1. AgIn5Te8 (P-42m, tetragonal): HSE06 calculated band gap 1.1 eV [measured: band gap = 1.11 eV (optical)]
2. GdNiP (P63/mmc, hexagonal): r2SCAN largest atomic moment 7.12 μB, magnetisation 1.64 T, size of the spin polarisation at Fermi level 39 %, lead of parallel spins over the best other order 21 meV per magnetic atom
3. Cu3Zn2In3S8 (P-4, tetragonal): r2SCAN density 4.61 g/cm³, energy above competing phases 3 meV/atom, cohesive energy 3.55 eV/atom
4. AsTeO4F (P4/n, tetragonal): r²SCAN+D4 volume 14 Å³ per atom
5. Ta2Os3Si (P63/mmc, hexagonal): r2SCAN net magnetic moment 0.0 μB per atom
6. RbFeTcO5 (C2/m, monoclinic): r²SCAN+U net magnetic moment 0.5 μB per atom
7. RbGa3S5 (P21, monoclinic): r2SCAN net magnetic moment 0.0 μB per atom
8. cesium sodium hexacyanocobaltate(III) (Cs2NaCo(CN)6) (Fm-3m, cubic): r²SCAN+rVV10 calculated band gap 4.9 eV
9. LuBiSe3 (C2/m): an optimally tuned hybrid with spin-orbit coupling calculated band gap 1.2 eV
10. Li3GaP2 (I-42d, tetragonal), nonmagnetic calculation: PBE density 2.57 g/cm³, cohesive energy 3.06 eV/atom [measured: Li3GaP2 (fluorite type): density = 2.48 g/cm³]
11. ScOsZn (Cmcm, orthorhombic): r2SCAN density 10.25 g/cm³, energy above competing phases 12 meV/atom, cohesive energy 4.94 eV/atom, states at Fermi level 0.54 per eV per atom
12. ZnMoO4 (I-4): r²SCAN+U net magnetic moment 0.0 μB per atom
13. Cs2CoPdF6 (I4/mmm): r²SCAN+rVV10 volume 16 Å³ per atom
14. NaNi2FeO6 (P1, triclinic): r2SCAN formation energy -1.3 eV per atom
15. Mn2VOF5 (Pmn21): r²SCAN+U density 4.02 g/cm³, energy above competing phases 52 meV/atom
16. Rb2LiBaCl5 (I4/mcm, tetragonal): PBE formation energy -2.1 eV per atom
17. CuPt-ordered InAs0.5P0.5: HSE06 calculated band gap 0.8 eV
18. beta-beryllium oxide: DD-r²SCANH excess of the least direct gap over the band gap by DD-r2SCANH 0.04 eV
19. zirconium(IV) sulfate (Zr(SO4)2) (P-3m1, trigonal): r²SCAN+D4 net magnetic moment 0.0 μB per atom
20. Ba(CN)2 (P42/nmc): r2SCAN density 2.91 g/cm³, cohesive energy 5.78 eV/atom
21. N3S3Cl3 (R3m, rhombohedral): HSE06+D3 net magnetic moment 0.0 μB per atom
22. Mn2PtBe2 (I4/mmm, tetragonal): r²SCAN+rVV10 volume 12 Å³ per atom
23. Eu6Pb2NF (Fm-3m, cubic): r2SCAN largest atomic moment 6.68 μB, magnetisation 1.86 T, size of the spin polarisation at Fermi level 95 %, lead of parallel spins over the best other order 11 meV per magnetic atom
24. manganese(II) perrhenate (MnRe2O8) (C2/m, monoclinic): r²SCAN+rVV10 largest atomic moment 4.10 μB, magnetisation 0.00 T, lead of parallel spins over the best other order -9 meV per magnetic atom